{"compound": "Fe₃CoB₃", "space_group": "No. 62", "method": "r2SCAN", "net magnetic moment μ [μB per atom]": 1.10}
{"compound": "Zr₄MnBi₂", "space_group": "No. 140", "system": "double counting: fixed, bands: pbesol, kelvin: 600", "method": "PBEsol+DMFT at 600 K with a fixed double counting, paramagnetic", "Eg (DMFT, paramagnetic) [eV]": 0.0, "DMFT quasiparticle mass enhancement m*/mb": 1.30, "Sommerfeld constant per formula unit calculated within DMFT [mJ/(mol K²)]": 27.4, "largest long-lived local moment of the paramagnet along a single axis from dynamical mean-field theory [Bohr magnetons]": 0.78, "maximum root-mean-square z component of the instantaneous local moment in DMFT [Bohr magnetons]": 2.23}
{"compound": "CuVN₂", "space_group": "No. 122", "method": "r2SCAN", "net magnetic moment μ [μB per atom]": 0.00}
{"compound": "kotulskite (PdTe)", "space_group": "P63/mmc", "method": "r2SCAN", "average volume per atom [Å³ per atom]": 21.7, "expt.": "volume 21.17 Å³/atom (diffraction)"}
{"compound": "Ta₄V₁₃W₂CrB₁₆", "space_group": "No. 87", "method": "r2SCAN", "average volume per atom [Å³ per atom]": 10.3}
{"compound": "Gd3TiO6", "space_group": "R-3", "method": "r2SCAN+U", "net magnetic moment μ [μB per atom]": 0.00}
{"compound": "TaGa₂Ge₂", "space_group": "No. 139", "method": "r2SCAN", "enthalpy of formation [eV atom⁻¹]": 0.09}
{"compound": "NaMn₂P₂", "space_group": "No. 139", "method": "r2SCAN", "calculated density [g/cm³]": 3.74, "ΔE vs. competing phases [meV/atom]": 34, "atomisation energy per atom [eV atom⁻¹]": 3.48, "electronic DOS g(EF) [per eV per atom]": 0.16}
{"compound": "MgMnGeTe3", "space_group": "Pmn21", "method": "HSE06", "computed Eg (direct) [eV]": 1.09, "computed band gap in the presence of spin-orbit coupling [eV]": 0.53}
{"compound": "molybdenum(IV) oxybromide", "space_group": "No. 71", "method": "r2SCAN+rVV10", "enthalpy of formation [eV atom⁻¹]": -1.20}
{"compound": "CaLaO₂", "space_group": "No. 227", "method": "r2SCAN", "calculated density [g/cm³]": 5.67, "ΔE vs. competing phases [meV/atom]": 89, "atomisation energy per atom [eV atom⁻¹]": 5.98, "electronic DOS g(EF) [per eV per atom]": 0.29}
{"compound": "LiCa₂Mn₂P₃", "space_group": "No. 63", "method": "HSE06", "computed Eg (direct) [eV]": 1.50}
{"compound": "RuV2O6", "space_group": "P-1", "method": "r2SCAN+U", "largest atomic magnetic moment [Bohr magnetons]": 0.87, "modulus of the electron spin polarization P(EF) [%]": 15}
{"compound": "Mg₃WP₄", "space_group": "No. 2", "method": "r2SCAN+rVV10", "calculated density [g/cm³]": 3.95, "ΔE vs. competing phases [meV/atom]": 119, "atomisation energy per atom [eV atom⁻¹]": 4.05, "electronic DOS g(EF) [per eV per atom]": 0.02}
{"compound": "BaSeS₂", "space_group": "No. 113", "method": "r2SCAN+rVV10", "enthalpy of formation [eV atom⁻¹]": -1.31}
{"compound": "Sc₂Pd₅Bi₃", "space_group": "No. 15", "method": "r2SCAN+rVV10", "net magnetic moment μ [μB per atom]": 0.00}
{"compound": "alpha-nitrogen", "space_group": "No. 205", "system": "nonmagnetic calculation", "method": "r2SCAN", "average volume per atom [Å³ per atom]": 24.1}
{"compound": "ordered Hg₀.₅Zn₀.₅As₂", "space_group": "No. 22", "method": "HSE06", "computed Eg (direct) [eV]": 0.89}
{"compound": "Fe₅OsAl₂", "space_group": "No. 115", "method": "r2SCAN", "compression modulus [GPa]": 180}
{"compound": "LiLuScTaO₆", "space_group": "No. 7", "method": "r2SCAN", "calculated density [g/cm³]": 6.87, "ΔE vs. competing phases [meV/atom]": 17, "atomisation energy per atom [eV atom⁻¹]": 6.90}
{"compound": "lithium manganate(V)", "space_group": "No. 62", "method": "r2SCAN+U", "calculated density [g/cm³]": 2.75, "ΔE vs. competing phases [meV/atom]": 67}
{"compound": "Fe₂Ti₂O₇", "space_group": "No. 9", "method": "r2SCAN+U", "shear modulus G [GPa]": 91, "Young's modulus E [GPa]": 238}
{"compound": "Cu₁₂GeV₄S₁₆", "space_group": "No. 160", "system": "(011̄2) slab", "method": "r2SCAN", "remark": "may be polar", "E_surf [J/m^2]": 0.37}
{"compound": "Fe3SI4", "space_group": "P1", "method": "r2SCAN+U+rVV10", "calculated density [g/cm³]": 4.27, "ΔE vs. competing phases [meV/atom]": 72}
{"compound": "CuAl₂B₂", "space_group": "No. 127", "method": "PBEsol", "compression modulus [GPa]": 162}
{"compound": "MnFe₂", "space_group": "No. 139", "method": "r2SCAN", "calculated density [g/cm³]": 7.53, "ΔE vs. competing phases [meV/atom]": 101, "atomisation energy per atom [eV atom⁻¹]": 4.09, "electronic DOS g(EF) [per eV per atom]": 0.58}
{"compound": "Sr₈Ti₅Tc₃O₂₄", "space_group": "No. 47", "method": "r2SCAN+U", "calculated density [g/cm³]": 5.53, "ΔE vs. competing phases [meV/atom]": 5}
{"compound": "MnFe2Pd", "space_group": "P4/mmm", "method": "r2SCAN", "calculated density [g/cm³]": 8.55, "ΔE vs. competing phases [meV/atom]": 19, "atomisation energy per atom [eV atom⁻¹]": 4.42, "electronic DOS g(EF) [per eV per atom]": 0.43}
{"compound": "Fe2AgGe", "space_group": "P-3", "method": "r2SCAN", "average volume per atom [Å³ per atom]": 14.2}
{"compound": "Mg6SiO8", "space_group": "Fm-3m", "method": "r2SCAN", "average volume per atom [Å³ per atom]": 9.6}
{"compound": "BaY₂Te₄", "space_group": "No. 8", "method": "HSE06", "computed E_gap [eV]": 1.55}
{"compound": "Hf₂SeBr₂", "space_group": "No. 194", "method": "r2SCAN+D4", "average volume per atom [Å³ per atom]": 22.6}